## double perovskite Ba2MnWO6 (Fm-3m)
hybrid DFT (HSE06) results
net magnetic moment μ: 0.0 μ_B/atom

## L12 Cu<sub>3</sub>Au
DFT (r2SCAN) results
G-modulus: 53 GPa
elastic modulus: 142 GPa
expt.: Cu3Au (fcc, Fm-3m): Young's modulus 114.74 GPa (polycrystal)

## Zn<sub>5</sub>TeSe<sub>4</sub> (I-4)
hybrid DFT (HSE06) results
elastic modulus: 72.4 GPa
G-modulus: 28 GPa
volumetric elastic modulus: 59 GPa

## post-perovskite Al<sub>2</sub>O<sub>3</sub>
AFQMC on cohesion (with the RPA's size correction) results
E<sub>coh</sub> (AFQMC): 6.15 eV per atom
proportion of the cohesion energy arising from correlation effects: 32 %
expt.: Al2O3 (rhombohedral, R-3c): cohesive energy 6.38 eV per atom (atomization enthalpy at 298 K, thermochemical cycle)

## AgMgGaSe<sub>3</sub> (Cm)
r2SCAN+rVV10 results
net magnetic moment μ: 0.0 μ_B/atom

## GeV<sub>2</sub>O<sub>6</sub> (P-1)
r2SCAN+U results
energy of bipolar splitting: 0.00 eV

## Ti3TaIn2N2 (P3m1)
PBEsol+DMFT at 600 K with a fixed double counting, paramagnetic results
DMFT-calculated electronic gap of the paramagnet: 0.0 eV
mass enhancement m*/m from DFT+DMFT: 1.16
linear specific-heat coefficient γ (DMFT, per f.u.): 12.2 mJ/(mol K²)
largest DMFT instantaneous local moment m<sub>inst</sub> along the spin quantisation axis: 1.57 μB
max. long-lived local moment m<sub>z</sub> (DMFT, PM phase): 0.13 μB

## MgCdSe2 (P-4m2)
hybrid DFT (HSE06) results
calculated electronic band gap: 2.5 eV

## spinel CoCr<sub>2</sub>O<sub>4</sub>
DFT (r2SCAN) results
G-modulus: 83 GPa
elastic modulus: 218 GPa

## PbAl<sub>2</sub>Sb<sub>2</sub>O<sub>7</sub> (R32)
DFT (r2SCAN) results
net magnetic moment μ: 0.0 μ_B/atom

## Mg<sub>8</sub>PdPt<sub>2</sub> (C2/m)
DFT (r2SCAN) results
relative mass loss Δm/m<sub>0</sub> for the first Mg removal step: 3.5 %

## Mg<sub>4</sub>Rh<sub>3</sub>Ag (R-3m), (0001) surface plane
DFT (r2SCAN) results
surface energy per unit area: 1.5 J/m^2

## Dy4NiAl (F-43m)
DFT (r2SCAN) results
volumetric mass density: 8.31 g/cm^3
formation energy ΔE<sub>cp</sub> relative to the most competing phases: -17 meV atom⁻¹
total DOS at the Fermi energy: 0.92 per eV per atom

## Ti<sub>3</sub>Ge<sub>2</sub> (P4/mbm)
DFT (r2SCAN) results
remark: the magnetic order is undecided
maximum local moment m<sub>max</sub>: 0.40 μB
μ<sub>0M</sub>: 0.00 T
spin polarization ratio at the Fermi energy (absolute value): 0.00 %
energy of the lowest non-ferromagnetic order relative to the ferromagnetic state: -5 meV per magnetic atom

## NaZn2InTe4 (I-42m)
hybrid DFT (HSE06) results
calculated electronic band gap: 1.9 eV

## Fe<sub>3</sub>Ir<sub>2</sub> (C2/m)
DFT (r2SCAN) results
enthalpy of formation: -0.1 eV per atom

## Li2CrO3 (C2/c)
r2SCAN+U results
G-modulus: 47 GPa
elastic modulus: 122 GPa

## Fe<sub>3</sub>Co (P4/mmm), (210) surface plane
DFT (r2SCAN) results
work function Φ: 4.2 eV

## Ag<sub>2</sub>HgGeTeSe<sub>3</sub> (P1)
DFT (r2SCAN) results
enthalpy of formation: -0.2 eV per atom

## NiRh<sub>3</sub> (I4/mmm), double counting: fixed, bands: r2scan, kelvin: 600
r2SCAN+DMFT at 600 K with a fixed double counting results
percentage of magnetic-ion-derived states at the poorer edge of the DMFT gap E<sub>g</sub>, reported as 0 if E<sub>g</sub> is zero or set by a wide band: 0.00 %

## Na<sub>2</sub>PdP<sub>2</sub>O<sub>7</sub> (C2/c)
r2SCAN+rVV10 results
mean atomic volume: 13 Å³ per atom
expt.: volume 12.96 Å³/atom (diffraction)

## VFeCo<sub>4</sub>Ga<sub>2</sub> (P4/mmm), double counting: fixed, bands: r2scan, kelvin: 600
r2SCAN+DMFT at 600 K with a fixed double counting results
percentage of magnetic-ion-derived states at the poorer edge of the DMFT gap E<sub>g</sub>, reported as 0 if E<sub>g</sub> is zero or set by a wide band: 0.00 %

## CaB2C6 (Fmm2), gap: HSE06, wavelength: 589, thickness: 500
r2SCAN with independent particles and HSE06's gap, where absorption reaches 1 per μm results
photon energy at α = 1 × 10⁴ cm⁻¹: 1.04 eV

## ScCoAl (Cmcm)
DFT (r2SCAN) results
G-modulus: 66 GPa
elastic modulus: 165 GPa